Calculated properties

## YAg<sub>3</sub>Te<sub>3</sub> (R-3)
r2SCAN+rVV10 results
crystal density: 6.94 g/cm^3
formation energy ΔE<sub>cp</sub> relative to the most competing phases: 12 meV per atom
E<sub>coh</sub>: 3.68 eV per atom

## zircon-type LuPO4 (I41/amd)
DFT (r2SCAN) results
crystal density: 6.52 g/cm^3
formation energy ΔE<sub>cp</sub> relative to the most competing phases: -177 meV per atom
E<sub>coh</sub>: 6.44 eV per atom
expt.: density = 6.53 g/cm³

## Th<sub>5</sub>C<sub>4</sub>F (C2/m), (001)-oriented surface
DFT (r2SCAN) results
vacuum work function: 2.43 eV

## beta-barium tetraborate
DFT (r2SCAN) results
crystal density: 4.55 g/cm^3
formation energy ΔE<sub>cp</sub> relative to the most competing phases: -13 meV per atom
E<sub>coh</sub>: 6.70 eV per atom
expt.: BaB4O7 (monoclinic, P21/c): density = 3.57 g/cm³ (single crystal)

## boron nitride (BN) (F-43m)
a learned potential, harmonic, on a structure that the potential relaxed and DFT didn't results
minimum optical mode frequency at Γ from a machine-learning force field (MLFF, imaginary modes negative): 1088 cm-1
MLIP highest zone-center phonon frequency without the non-analytical correction: 1088 cm-1
lowest cell-doubling zone-boundary phonon frequency (MLIP, imaginary modes shown as negative): 495 cm-1
most negative phonon frequency (MLIP, 0 if no imaginary modes): 0 cm-1
maximum phonon frequency (machine-learning potential): 1381 cm-1
average phonon frequency from a machine-learning interatomic potential: 874 cm-1
expt.: highest zone-centre phonon = 1056 cm⁻¹ (zinc blende (cubic), Raman scattering)

## ZnGa<sub>2</sub>GeN<sub>4</sub> (Pmn2<sub>1</sub>)
DFT (r2SCAN) results
shallow-donor binding energy in the hydrogenic effective-mass approximation: 28.1 meV
donor Bohr radius: 25.6 angstrom
static permittivity ε<sub>s</sub> in the screened Coulomb potential of a point charge: 10.0

## Cu3Si (P63/mmc), interstitial S
DFT (r2SCAN) results
remark: with the framework broken
binding energy of a single interstitial S atom: -3.13 eV

## Sr<sub>2</sub>AlGe<sub>3</sub> (Pnma)
r2SCAN+rVV10 results
theoretical bandgap energy: 0.00 eV

## A15 Nb<sub>3</sub>Te
r2SCAN, harmonic results
softest optical mode frequency at the Γ point (r2SCAN, negative for an unstable mode): 115 cm-1
largest vibrational wavenumber at the Brillouin-zone centre (r2SCAN, LO shift omitted): 267 cm-1
minimum r2SCAN phonon frequency at cell-doubling zone-boundary points (negative if imaginary): 83 cm-1
frequency of the most unstable phonon mode from r2SCAN (negative, or 0 if all modes are stable): 0 cm-1
max. phonon freq. (r2SCAN): 267 cm-1
r²SCAN mean phonon frequency: 169 cm-1

## Bi<sub>3</sub>Ge<sub>6</sub>MoO<sub>18</sub> (P3)
r2SCANh results
theoretical bandgap energy: 2.86 eV

## AgMg2AlS4 (I-42m)
DFT (r2SCAN) results
interband spacing to the next-higher band at the electron band edge: 0.47 eV
minimum splitting between the top two valence bands near the VBM: 0.43 eV
minimum eigenvalue of the hole effective-mass tensor: 1.92 m_0
highest hole effective mass in any crystal direction: 5.46 m_0
depth of the highest opposite-spin valence state below the valence band maximum: 0.00 eV
vertical energy spacing from the valence band edge to the next band below: 0.73 eV

## 3R-silver indium oxide, neutral vacancy on the O sublattice
hybrid DFT (HSE06) results
change in total supercell magnetisation on introducing a vacancy: 0.00 Bohr magnetons

## Ba5In4Bi5 (P4nc), (111) surface
r2SCAN+rVV10 results
surface energy σ: 0.59 J m⁻²

## SrLa17Sc6O36 (P1)
hybrid DFT (HSE06) results
crystal density: 5.54 g/cm^3
formation energy ΔE<sub>cp</sub> relative to the most competing phases: 56 meV per atom

## Ag8Mg16Ga7AlTe32 (I-42m), (101) surface
DFT (r2SCAN) results
surface energy σ: 0.40 J m⁻²

## Y(CO<sub>3</sub>)<sub>2</sub> (C2/c)
DFT (r2SCAN) results
maximum local moment m<sub>max</sub>: 0.15 Bohr magnetons
spontaneous magnetization: 0.12 T
magnitude of the spin polarization at the Fermi level: 100 %
energy by which FM order is favored over the best competing order: 36 meV per magnetic atom

## ZrAuGe<sub>2</sub> (P4/mmm)
r2SCAN+rVV10 results
formation energy: -0.38 eV per atom

## Mg4ZnSe5 (R3m)
r2SCAN+rVV10 results
remark: no self-trapped carrier was found
hole self-trapping energy: 0.00 eV

## Li2SiTe3 (Cc)
hybrid DFT (HSE06) results
total magnetic moment per atom: 0.00 Bohr magnetons per atom

## InAl<sub>3</sub>P<sub>4</sub> (P-43m), substitutional Pd impurity at the Al site
r2SCAN, against HSE06's band edges results
donor depth below E<sub>c</sub>: 1.75 eV
defect acceptor level above the valence band edge: 1.16 eV
deepest defect energy level (above the VBM or below the CBM, whichever is closer): 1.16 eV
defect PL peak position: 1.04 eV
classical barrier for nonradiative carrier capture: 1.29 eV

## Zr<sub>4</sub>ZnO<sub>2</sub> (Cmcm), (010)-oriented surface
DFT (r2SCAN) results
surface energy σ: 1.62 J m⁻²

## Gd<sub>2</sub>Co<sub>2</sub>In (Cmmm)
DFT (r2SCAN) results
formation energy: -0.30 eV per atom

## InAsTe<sub>3</sub> (Cmc2<sub>1</sub>), (010)-oriented surface
r2SCAN+rVV10 results
valence band maximum below the vacuum level: 5.29 eV

## HgCd<sub>2</sub>Te<sub>3</sub> (Cc)
r2SCAN+rVV10 results
crystal density: 6.45 g/cm^3
formation energy ΔE<sub>cp</sub> relative to the most competing phases: 4 meV per atom
E<sub>coh</sub>: 2.20 eV per atom

## Ti<sub>2</sub>GeSi<sub>3</sub> (Pmmn), dilute Sc solute
DFT (r2SCAN) results
E<sub>sol</sub>(Sc): -1.60 eV
E<sub>sol</sub>(Sc) at the solubility limit: 0.19 eV
V(cell with one Sc solute) − V(pristine cell): 5.6 Å3

## RhSb (Pnma), (101) surface
DFT (r2SCAN) results
vacuum work function: 4.84 eV

## Cs<sub>2</sub>GaF<sub>5</sub> (P4/mmm)
r2SCAN+rVV10 results
shear modulus G: 16 GPa
modulus of elasticity: 41 GPa

## tungsten (W), (110)-oriented surface, sites: 1
RPA, on RPBE's structures results
E<sub>ads</sub>^RPA(H<sub>2</sub>O): -0.60 eV
E<sub>ads</sub>^RPA(NH<sub>3</sub>): -1.04 eV
RPA adsorption energy of H<sub>2</sub>O relative to that of NH<sub>3</sub>: 0.45 eV

## BaIrIn<sub>2</sub> (Cmcm)
DFT (r2SCAN) results
formation energy: -0.50 eV per atom

## CaIrIn (Pnma), (101)-oriented surface
the study of adsorption in HSE06 (starting from r2SCAN's structures) results
HSE06-calculated oxygen adsorption energy ΔE_O: -0.46 eV

## Sr2CuAl7 (P-4m2)
DFT (r2SCAN) results
current spin polarisation (positive for majority spin): 0.00 %
lowest intraband plasma frequency over all polarization directions: 1.93 eV
maximum directional plasma frequency ω<sub>p</sub>,max: 4.88 eV
product of bulk resistivity and electron mean free path: 22.6 10⁻¹⁶ Ω m²
resistivity–mean free path product along the most favorable axis: 16.8 10⁻¹⁶ Ω m²
resistivity times electron mean free path along the axis where the product is largest: 71.7 10⁻¹⁶ Ω m²

## ZrVW (Imma), (011)-oriented surface
DFT (r2SCAN) results
vacuum work function: 2.93 eV